{"compound": "ordered In0.5Ga0.25Al0.25Sb", "space_group": "#115", "method": "DFT-r2SCAN", "lattice constant a [Å]": 4.492, "lattice parameter c [Å]": 12.72, "density [g cm⁻³]": 5.261, "average nearest-neighbor distance [Å]": 2.722, "distance from gallium to the closest atom in its first coordination shell [Å]": 2.689, "maximum distance from Ga to its first-shell neighbors [Å]": 2.689}
{"compound": "CaIn intermetallic", "space_group": "#221", "method": "DFT-PBE", "mean carrier speed at the Fermi energy [10⁵ m/s]": 8.835, "Hill shear modulus [GPa]": 20.48, "Young's modulus (Voigt–Reuss–Hill average) [GPa]": 50.92, "elastic constant C11 [GPa]": 46.25, "elastic constant C12 [GPa]": 26.40, "elastic constant C44 [GPa]": 33.13}
{"compound": "ordered GaP0.25As0.25Sb0.5", "space_group": "#156", "method": "DFT-PBEsol", "lattice constant a [Å]": 4.116, "lattice parameter c [Å]": 13.58, "density [g cm⁻³]": 5.237, "average nearest-neighbor distance [Å]": 2.488}
{"compound": "InGa3B4O12", "space_group": "R32", "method": "WC", "calculated smallest direct gap [eV]": 2.508}
{"compound": "ordered Hf0.5Zr0.5S2", "system": "nanosheet, ε_biax = +6% in plane", "method": "DFT-r2SCAN", "average nearest-neighbor distance [Å]": 2.596, "separation of the outermost nuclei along the surface normal [Å]": 2.671, "distance from zirconium to the closest atom in its first coordination shell [Å]": 2.614, "maximum distance from Zr to its first-shell neighbors [Å]": 2.629}
{"compound": "ordered Ca0.5Sr0.5SnO3", "space_group": "#25", "method": "DFT-PBE", "Hill shear modulus [GPa]": 64.49, "Young's modulus (Voigt–Reuss–Hill average) [GPa]": 165.1, "ν_VRH": 0.280, "speed of sound (longitudinal, polycrystalline) [km s⁻¹]": 6.169, "transverse acoustic velocity v_T in polycrystalline form [km s⁻¹]": 3.410}
{"compound": "Ir3CdN (iridium cadmium nitride)", "space_group": "#221", "method": "DFT-PBE", "mean atomic volume [Å³ per atom]": 14}
{"compound": "InBNP", "space_group": "P3m1", "method": "PBE+D3(BJ)", "density of states within about 0.2 eV of the Fermi energy [states/eV per atom]": 0.226}
{"compound": "lithium manganese dioxide (LiMnO2)", "space_group": "#2", "system": "(001)-plane biaxial strain: -4.5%", "method": "MACE-MPA-0+D3(BJ) (machine-learned potential)", "mean atomic volume [Å³ per atom]": 9, "measured": "unstrained LiMnO2 (Pmmn): volume = 9.23 Å³/atom (diffraction)"}
{"compound": "Hg6Si2O7", "system": "nanosheet, +2.4% uniaxial strain along the shortest lattice vector", "method": "PET-MAD-S 1.6 (machine-learned potential)", "strain energy [meV atom⁻¹]": 1.325, "2D uniaxial stress σ (positive in tension) [N/m]": 0.488}
{"compound": "MgBe2P2 (magnesium beryllium phosphide)", "space_group": "#164", "system": "keeping the MgBe2As2 lattice", "method": "HSE06@PBE", "calculated smallest direct gap [eV]": 3.440}
{"compound": "Ru3NiSi4 (ruthenium nickel silicide)", "space_group": "#6", "method": "DFT-PBEsol", "mean atomic volume [Å³ per atom]": 13}
{"compound": "Li2NiMn3O8", "space_group": "R-3m", "method": "MACE-MPA-0 (machine-learned potential)", "remark": "not the ground state", "mean atomic volume [Å³ per atom]": 10}
{"compound": "MgNi2O4", "space_group": "Fd-3m", "system": "no spin", "method": "DFT-PBEsol", "remark": "doubtful", "density of states within about 0.4 eV of the Fermi energy [states/eV per atom]": 0.886}
{"compound": "CoCu intermetallic", "space_group": "#221", "method": "SevenNet-l3i5 (machine-learned potential)", "ΔE (vs. P2/m phase) [meV atom⁻¹]": 139.2}
{"compound": "lutetium tritelluride (LuTe3)", "system": "nanosheet", "method": "DFT-PBEsol", "minimum optical phonon frequency ω_min at the Γ point (imaginary modes negative) [cm^-1]": -26.16}
{"compound": "6H-zinc monoselenide", "system": "uniaxially strained by +3% along [1-100]", "method": "DFT-PBEsol", "effective mass of electrons [m0]": 0.09, "measured": "unstrained ZnSe (zincblende, F-43m): electron mass = 0.17 m_e (300 K, density-of-states)"}
{"compound": "C40 chromium disilicide", "space_group": "#180", "method": "DFT-PBEsol", "remark": "without LO-TO splitting", "highest phonon wavenumber at q = 0 (without LO–TO splitting) [cm^-1]": 483, "measured": "highest zone-centre phonon = 456 cm⁻¹ (the highest Raman-active mode, at 295 K, by Raman spectroscopy, on a single crystal)"}
{"compound": "CdBeF4 (cadmium beryllium fluoride)", "space_group": "#65", "method": "GW (G0W0@PBE)", "calculated smallest direct gap [eV]": 7.544}
{"compound": "ordered Mg0.5Cd0.5Te", "space_group": "#123", "system": "uniaxially strained by -1% along [001]", "method": "DFT-r2SCAN", "density of states within about 0.2 eV of the Fermi energy [states/eV per atom]": 0.163, "mean carrier speed at the Fermi energy [10⁵ m/s]": 4.072, "strain energy [meV atom⁻¹]": 0.628, "uniaxial stress (+ tensile, − compressive) [GPa]": -0.788}
{"compound": "wurtzite Si0.5Ge0.5", "space_group": "#186", "method": "DFT-PBE", "density [g cm⁻³]": 3.821, "average nearest-neighbor distance [Å]": 2.418, "lattice constant a [Å]": 3.941, "lattice parameter c [Å]": 6.508, "minimum pair distance r_min around Si sites [Å]": 2.418}
{"compound": "CsMnCl3", "space_group": "R-3m", "method": "DFT (LDA)", "remark": "not the ground state", "mean atomic volume [Å³ per atom]": 25, "measured": "volume = 27.94 Å³/atom (diffraction)"}
{"compound": "BaIn4Si3", "space_group": "P4/mmm", "system": "+1.6% uniaxial strain along [100]", "method": "DFT-PBE", "mean atomic volume [Å³ per atom]": 26}
{"compound": "Cs2SnPbI6 (cesium tin lead iodide)", "space_group": "#83", "method": "rSCAN", "calculated bandgap energy [eV]": 1.2, "measured": "Cs2SnPbI6 (alloy, Pnma): band gap = 1.35 eV (film, optical absorption onset)"}